Ir₆Ti₅V (space group Immm)
functional: GGA-PBEsol
atomic volume: 14 Å³/atom

Br₂CdCl₄RbSb (space group C2)
functional: GGA-PBEsol
atomic volume: 34 Å³/atom

Fe2O3 (space group R-3c)
functional: GGA-PBEsol
atomic volume: 8 Å³/atom
experiment: Fe2O3 (C2/c): volume 10.07 Å³/atom (293 K, diffraction)

Co₂Si₃Ti₃ (space group Cmcm)
functional: r²SCAN
atomic volume: 13 Å³/atom

TiCo2Al5 (space group I4/mmm)
functional: HSE06
atomic volume: 13 Å³/atom

O₆SnTa₂ (space group C2/m)
functional: r2SCAN+rVV10
atomic volume: 14 Å³/atom
experiment: O6SnTa2 (Cc): volume 12.85 Å³/atom (diffraction)

Sc₆SiZn₅ (space group Cmmm)
functional: r²SCAN
atomic volume: 18 Å³/atom

RbSc₅SeTe₇ (space group Cm)
functional: r²SCAN
atomic volume: 31 Å³/atom

PtTe₂ (space group C2/m)
functional: r2SCAN+D3(BJ)
atomic volume: 27 Å³/atom
experiment: PtTe2 (P-3m1): volume 24.43 Å³/atom (diffraction)

Pb₅S₈Sn₃ (space group Pmm2)
functional: PET-OMat-S (machine-learned potential)
atomic volume: 26 Å³/atom

Hf4NbMoC4N2 (space group C2)
functional: PET-MAD-S 1.6 (machine-learned potential)
atomic volume: 12 Å³/atom

LiN₃ (space group C2/m)
functional: r²SCAN
atomic volume: 11 Å³/atom

AgLaSrZn (space group Pm)
functional: PET-MAD-S 1.6 (machine-learned potential)
remark: doubtful: it relaxed to a cell whose proportions differ from the given one's by over 8%
atomic volume: 29 Å³/atom

Ni₂O₄Si spinel
functional: MACE-MPA-0 (machine-learned potential)
atomic volume: 10 Å³/atom
experiment: volume 9.30 Å³/atom (296 K, diffraction)

Cd4Hg2MgZnTe8 (space group P1)
functional: vdW-DF3-opt1
atomic volume: 34 Å³/atom

C₂Mg (space group P4₂/mnm)
functional: GGA-PBEsol
atomic volume: 13 Å³/atom

Ag4Ga4TeSSe6 (space group P1)
functional: GGA-PBEsol
atomic volume: 25 Å³/atom

Ca₂S₄Si (space group Fddd)
functional: PET-OMat-S (machine-learned potential)
atomic volume: 25 Å³/atom

Ge₂N₂S (space group Cmc2₁)
functional: HSE06
atomic volume: 16 Å³/atom

Cd₃Mg₂O₅ (space group Imm2)
functional: GGA-PBEsol
atomic volume: 14 Å³/atom

CoRh₃Zr₄ (space group Pm)
functional: r²SCAN
atomic volume: 18 Å³/atom

Nb6AlSn (space group Pm-3)
functional: LAK
atomic volume: 19 Å³/atom

scheelite LuNbO₄ (space group I4₁/a)
functional: MACE-MPA-0 (machine-learned potential)
atomic volume: 12 Å³/atom

HgSe₂Zn (space group Cm)
functional: Stillinger-Weber (force field)
atomic volume: 25 Å³/atom